Computed values

formula, space group, measured, functional, high-frequency dielectric constant
herzenbergite (SnS), -, "electronic permittivity = 19 (single crystal, along b, 300 K, oscillator fit to polarised far-infrared reflectivity)", BLYP, 7.04
AlSb (aluminum antimonide), -, "electronic permittivity = 10.24 (zincblende, from refractive index)", PBE0, 9.74
cubic diamond (C), -, electronic permittivity = 5.7, r2SCAN meta-GGA, 5.78
SrGeO3, "Pm-3m, No. 221", -, revPBE+D3, 5.10